When Pb₃GeS₄ (space group Amm2) (at the lattice parameters of Pb₃SnS₄) is calculated with TPSS, the calculated smallest valence-to-conduction band gap at the same k-point is 1.217 eV. We ran WC on TaNbCo2Si2 (space group P-4m2) and found that its lowest optical phonon frequency at Γ (imaginary shown as negative) is 149.6 cm^-1. When TiMo₂Ga₉ (space group Fmmm) is calculated with BLYP, the electronic density of states near the Fermi level (within about 0.4 eV) is 0.420 states/eV per atom. We ran r2SCAN-L on B2 CoHf (space group Pm-3m) and found that its mean atomic volume is 15.9 Å^3/atom. Experimentally, it has a volume of 15.84 Å³/atom (diffraction). When Au₅In (space group P6̄m2) is calculated with DFT (r2SCAN), the volumetric mass density is 16.58 g cm⁻³, the mean nearest-neighbor separation is 2.914 Å, the cell length a is 2.997 Å, the lattice parameter c is 14.16 Å and the average nearest-neighbor distance at the 12-coordinate Au site is 2.957 Å. When SrRh₂B₂N (space group I4/mmm) (at a pressure of 5 GPa) is calculated with hybrid DFT (HSE06), the mean atomic volume is 12.1 Å^3/atom. We ran DFT-PBEsol on AlB₂As₃ (space group I4̄m2) (at a pressure of 5 GPa) (remark: doubtful: two programs disagree under PBEsol) and found that its average lattice thermal conductivity at 300 K is 82.67 W/mK, its phonon thermal conductivity along the c-axis at 300 K is 52.81 W/mK and its directionally averaged lattice thermal conductivity at 300 K without isotope scattering is 83.94 W/mK. When 21R-carborundum (under uniaxial strain of +3.6% in the [11̄00] direction, other dimensions fixed) is calculated with hybrid DFT (HSE06), the calculated smallest valence-to-conduction band gap at the same k-point is 3.825 eV. Experimentally, unstrained SiC (3C, F-43m) has a smallest direct gap of 6.0 eV (298 K). When SrV₂PdO₈ (space group P3̄) is calculated with r2SCAN+D3(BJ)-ATM, the CBM effective mass is 2.80 m₀. When AgTaPt₂ (space group Pmm2) is calculated with hybrid DFT (HSE06), the calculated band gap E_g is 0.00 eV. When ZrIn₃ (space group I4/mmm) (under biaxial strain of +1.2% in the (001) plane) is calculated with DFT-PBEsol, the calculated band gap E_g is 0.00 eV. We ran DFT-PBEsol on Ga₄AlAs₅ (space group I4̄) and found that its bulk modulus B_0 is 70 GPa. When V₆CoSe₂ (space group P6̄2m) is calculated with MACE-MPA-0 (machine-learned potential), the lowest optical phonon frequency at Γ (imaginary shown as negative) is 47.14 cm^-1. We ran DFT (LDA) on zinc telluride (ZnTe) (space group P6₄22) and found that its lowest optical phonon frequency at Γ (imaginary shown as negative) is 45.79 cm^-1. We ran TM on strontium dibromide (SrBr₂) (space group Pnma) and found that its mean atomic volume is 34.0 Å^3/atom. Experiment gives SrBr2 (Pnma) a volume of 37.65 Å³/atom (diffraction). When BaAg₂SiSe₄ (space group I4̄2m) (under biaxial strain of +1% in the (001) plane) is calculated with hybrid DFT (HSE06), the cell length a is 7.169 Å, the lattice parameter c is 8.303 Å, the volumetric mass density is 5.424 g cm⁻³, the mean nearest-neighbor separation is 2.537 Å, the shortest bond length from Ba to its first coordination sphere is 3.431 Å and the longest Ba bond length in the first coordination shell is 3.435 Å. When unstrained BaAg2SiSe4 (tetragonal, I-42m) is measured, a = 7.066, c = 8.233 Å and the density is 5.631 g/cm³ (calculated from X-ray cell). We ran hybrid DFT (HSE06) on antimonyl bromide (SbOBr) (space group P4/nmm) (remark: doubtful: it relaxed to a cell whose proportions differ from the given one's by over 8%) and found that its mean atomic volume is 22.2 Å^3/atom. We ran r2SCAN+SOC on TaPt₅ (space group Cmmm) and found that its electronic density of states near the Fermi level (within about 0.2 eV) is 0.687 states/eV per atom. We ran MS1 on niobium hemicarbide (Nb₂C) (space group P3̄m1) and found that its electronic density of states near the Fermi level (within about 0.2 eV) is 0.371 states/eV per atom and its average v_F is 3.192 10⁵ m/s. When SiBiSe₃ (space group P3̄1m) is calculated with rVV10, the CBM effective mass is 0.13 m₀. We ran DFT-PBEsol on Y2LuAuZn2 (space group P-3m1) and found that its mean atomic volume is 21.5 Å^3/atom. When TaWZr₂C₄ (space group Pmm2) is calculated with LAK, the electronic density of states near the Fermi level (within about 0.2 eV) is 0.573 states/eV per atom. When MgZn3O4 (space group R-3m) is calculated with hybrid DFT (HSE06), the calculated band gap E_g is 3.36 eV. Experiment gives Mg0.25Zn0.75O (alloy, wurtzite, P63mc) a band gap of 3.8 eV (film, 300 K, optical absorption). We ran hybrid DFT (HSE06) on Mo3WN4 (space group P-6m2) (-1.6% uniaxial strain along [11-20]) and found that its electronic density of states near the Fermi level (within about 0.2 eV) is 0.368 states/eV per atom, its strain-induced change in total energy is 4.775 meV per atom and its axial stress under uniaxial loading (tensile positive) is -9.991 GPa.